DFT results

At the r²SCAN level, Pd2Pt9Cu (space group P4/mmm) shows a magnetisation μ_0M of 0.042 T and a P(E_F) of -11 %. According to r2SCAN+rVV10, CaScBi2 (space group R-3m) has a Ca 3d PDOS at E_F (states/eV/Ca atom) of 0.23, a Sc 3d PDOS at E_F (states/eV/Sc atom) of 0.25, a Bi 6s PDOS at E_F (states/eV/Bi atom) of 0.006 and a Bi 6p PDOS at E_F (states/eV/Bi atom) of 0.62. According to HSE, bismuthyl fluoride (BiOF) (space group R-3m) has a theoretical band gap of 4.27 eV. Experiment gives BiOF (P4/nmm) a band gap of 3.93 eV (powder, diffuse reflectance). According to r2SCAN+rVV10, TaTe2 (space group Fmm2) (remark: elastically unstable) has an elastic modulus c44 of -7.8 GPa, an elastic modulus c55 of 42.8 GPa and an elastic modulus c66 of 23.1 GPa. According to HSE, BaAg₂GeTe₄ (space group I222) has a theoretical band gap of 0.00 eV. According to r²SCAN, V2CrFe (space group P4/mmm) has an elastic modulus c11 of 282 GPa, an elastic modulus c12 of 42.7 GPa, an elastic modulus c13 of 38.1 GPa, an elastic modulus c33 of 299 GPa, an elastic modulus c44 of 83.4 GPa and an elastic modulus c66 of 78.2 GPa. According to r²SCAN, Ta₃Mo₂Mn (space group Cmmm) has an unscreened Drude plasma energy of 6.21 eV, a lowest bare plasma energy over all polarisations of 6.00 eV, a position of the lowest plasmon resonance of 15.33 eV, an α_s (opaque sample) of 37 %, a light transmittance τ_v of a 10 nm layer of 19 % and a width of the photon-energy range with hyperbolic dispersion of 0.00 eV. At the r2SCAN+rVV10 level, Fr₂RbScI₆ (space group Fm-3m) shows a theoretical smallest valence-to-conduction band separation at the same k-point of 2.79 eV, a theoretical SOC-corrected band gap of 2.59 eV and a theoretical smallest same-k valence-to-conduction gap with SOC of 2.62 eV. At the r²SCAN level, La2NiPd4As3 (space group P-4m2) shows a number of electrons in occupied 4d states per Pd atom of 9.2, a mean energy of the filled palladium 4d states measured from the Fermi level of -3.50 eV, a number of electrons in occupied 4s states per As atom of 1.5, a mean energy of the filled arsenic 4s states measured from the Fermi level of -11.69 eV, a number of electrons in occupied 4p states per As atom of 3.6 and a mean energy of the filled arsenic 4p states measured from the Fermi level of -3.77 eV. According to r2SCAN+rVV10, Ba₂Rh₃Bi₄ (space group Fmmm) has a N(E_F) of 0.49 per eV per atom. According to r²SCAN, HfMn4Ge6 (space group Fmm2) has a mean atoms-in-molecules (AIM) charge on Hf of 1.60 e, a mean atoms-in-molecules (AIM) charge on Mn of 0.11 e and a mean atoms-in-molecules (AIM) charge on Ge of -0.34 e. At the r²SCAN level, Y4Ag3Au2 (space group P-3m1) shows a R(450 nm) of 35 %, a R(550 nm) of 57 %, a R(633 nm) of 60 % and a R(650 nm) of 61 %.